According to HSE06, Y3MnAlPS6 (P1, triclinic) (dopants close together) (remark: not the ground state; doubtful: the cell isn't fully relaxed) has a theoretical maximum gap around the Fermi energy of 0.461 eV, a theoretical gap between the highest occupied and lowest unoccupied levels of 0.461 eV, a total magnetization of the cell of 8 Bohr magnetons, a largest atomic spin magnetic moment of 4.364 Bohr magnetons and an energy of the pair relative to the two isolated defects of 0.482 eV.

At the PBEsol level, plutonium(III) oxyfluoride (P4/nmm, tetragonal) shows a second-order elastic constant C44 of 38.32 GPa, a ν_VRH of 0.343, a longitudinal sound speed in the polycrystalline material of 4.237 km/s, a polycrystalline transverse sound velocity of 2.073 km/s and a Debye temperature (elastic) of 285.1 K.

At the r²SCAN+D3(BJ)-ATM level, the Rh(Ge) defect in A15 triniobium germanide (Pm-3n, cubic) (with 25% rhodium) shows a DOS within ~0.4 eV of EF of 0.910 states/eV per atom.

According to HSE06, Al2VO5(001) surface (Cmcm, orthorhombic) (t_film = 9.6 Å) has a net spin moment of 0.12 μ_B/atom.

According to PBEsol, the neutral Va(Sc) defect in YScRhPt (P4mm, tetragonal) (32-atom supercell) has a DOS within ~0.4 eV of EF of 0.499 states/eV per atom.

At the optB88-vdW level, the neutral Se(i) defect in ZrReSe4 (P-1, triclinic) (36-atom simulation cell, with respect to the elemental phases) (remark: doubtful: it includes the strain energy of another functional's geometry) shows a formation energy of 1.98 eV.

At the r²SCAN+SOC level, the neutral In(Ga) defect (site 2 of 2) in InGa2Al3Sb6 (Cm, monoclinic) (36-atom simulation cell, with respect to the elemental phases) (remark: doubtful: it includes the strain energy of another functional's geometry) shows a formation energy of 0.05 eV.

At the HISS level, SnGeSeTe(010) surface (Cc, monoclinic) (t_film = 4.2 Å) shows a theoretical band gap of 1.41 eV.

At the mBEEF level, Mg2PdSn2(001) surface (I41/amd, tetragonal) (t_film = 9.8 Å) (remark: doubtful) shows a DOS within ~0.2 eV of EF of 0.434 states/eV per atom.

According to PBEsol, a thin film exposing the (10-11) face of zirconium boride (film thickness ~13 Å) has a work function Φ of 4.17 eV.

According to HSE06, TlHBr2 (I4/mcm) has a CBM effective mass of 0.32 mₑ.

According to r2SCAN, the neutral Cu(In) defect (next to 6 Co) in CoCuIn2 (P6/mmm, hexagonal) (36-atom supercell) has a mean outward displacement of first-shell atoms from the defect site of -0.072 Å and a largest displacement magnitude among host-lattice atoms of 0.072 Å.

In experiments on undoped Sn2TiO4 (P42/mbc), the band gap is 1.5 eV (powder, surface photovoltage spectroscopy). According to PBEsol, the Ni(Sn) defect in Sn2TiO4 (P42/mbc, tetragonal) (on 1 of 8 sublattice sites) (remark: doubtful: the moment doesn't fit the electron count, so bands are partly filled on this k-mesh) has a theoretical maximum gap around the Fermi energy of 0.525 eV and a theoretical gap between the highest occupied and lowest unoccupied levels of 0.000 eV.

At the HSE06 level, the neutral Va(Mn) defect in MgMnC2O6 (R-3, rhombohedral) (40-atom supercell) shows a theoretical maximum gap around the Fermi energy of 1.828 eV, a theoretical gap between the highest occupied and lowest unoccupied levels of 0.975 eV, a total magnetization of the cell of 13 Bohr magnetons and a largest atomic spin magnetic moment of 4.458 Bohr magnetons.

According to HSE06, the neutral I(Br) defect in Li2H4O2BrI (Pmm2, orthorhombic) (40-atom supercell) has a mean outward displacement of first-shell atoms from the defect site of 0.070 Å and a largest displacement magnitude among host-lattice atoms of 0.144 Å.

At the r2SCAN level, Cs3GaF6(11-20) surface (R-3, rhombohedral) (t_film = 13.4 Å) shows a theoretical minimum direct band gap of 6.127 eV.

At the vdW-DF2 level, SrYAu2Zn2 (P-3m1, trigonal) shows a DOS within ~0.2 eV of EF of 0.661 states/eV per atom.

At the r²SCAN+SOC level, SrNiSi3 (I4mm, tetragonal) shows a DOS within ~0.4 eV of EF of 0.309 states/eV per atom.

At the PBEsol level, MgYSc4(110) surface (P4/mmm, tetragonal) (t_film = 9.4 Å) shows a DOS within ~0.2 eV of EF of 1.944 states/eV per atom.

According to r2SCAN, a neutral Se-on-S antisite in La4IrSe2S (P2/m) (32-atom cell) has a DOS within ~0.4 eV of EF of 0.648 states/eV per atom.

According to SG4, TaMoCuAl8 (Cm) (remark: doubtful: the average over energy may be far from the value at the Fermi level itself, and can even change the other way) has a DOS within ~0.4 eV of EF of 0.258 states/eV per atom.

According to vdW-DF3-opt2, the (001) surface of TiSe2 (Fd-3m) (7.5 Å film) has a work function Φ of 5.57 eV.

At the r2SCAN level, CoPt5(010) surface (Cmmm, orthorhombic) (t_film = 11.6 Å) shows a DOS within ~0.2 eV of EF of 0.983 states/eV per atom, a DOS spin polarization near EF of -11.35 % and a largest atomic spin magnetic moment of 2.340 Bohr magnetons.

At the r2SCAN level, InAl4Sb5(100) surface (I-4m2, tetragonal) (t_film = 8.8 Å) shows a surface energy per unit area of 0.60 J/m2.